Simulation summary

Within PBEsol, FeB (I41/amd) is found to have a near-Fermi-level density of states (DOS, window half-width ≈ 0.4 eV) of 0.698 states/eV per atom, a spin polarization near EF of -60.06 % and a maximum local spin moment of 1.360 μB. Measurements on FeB (Pnma) find an ordered moment of 1.1 μB (for Fe, 4 K, magnetisation).
Within HSE06, Zr2PdAu3 (P4mm, #99) is found to have a near-Fermi-level density of states (DOS, window half-width ≈ 0.4 eV) of 0.278 states/eV per atom.
A Te-on-Se substitution (Te_Se) (site 3 of 4) in Nb2WReSe8 (Pmm2, #25) (site fraction 1/16) was studied in HSE06+D3(BJ) (remark: doubtful: the cells may differ in a second way, such as a distortion that only some of them made, so their differences needn't come from the stated change), where its near-Fermi-level density of states (DOS, window half-width ≈ 0.4 eV) equals 0.190 states/eV per atom, its total spin moment per cell equals 3.607 μB and its maximum local spin moment equals 0.713 μB.
Within HSE06, a P-on-Se substitution (P_Se) (site 3 of 3) in Sc6BSe5 (C2/m, #12) (site fraction 1/15) is found to have a near-Fermi-level density of states (DOS, window half-width ≈ 0.4 eV) of 0.329 states/eV per atom.
An In-on-Al substitution (In_Al) in Sr2Pd4Zn3Al (P-4m2, #115) (site fraction 1/4) was studied in optB88-vdW, where its near-Fermi-level density of states (DOS, window half-width ≈ 0.4 eV) equals 0.417 states/eV per atom.
Within PBEsol, Sn3AsTe2 (P-1, #2) is found to have a near-Fermi-level density of states (DOS, window half-width ≈ 0.4 eV) of 0.447 states/eV per atom.
Pd5Au2Ag (Pbam, #55) was studied in optB88-vdW, where its near-Fermi-level density of states (DOS, window half-width ≈ 0.4 eV) equals 1.115 states/eV per atom.
Within rev-vdW-DF2, a neutral Hf-on-Al antisite (site 2 of 2) in Hf2ZrIrAu2Al3 (Amm2) (36-atom cell) is found to have a near-Fermi-level density of states (DOS, window half-width ≈ 0.4 eV) of 0.529 states/eV per atom.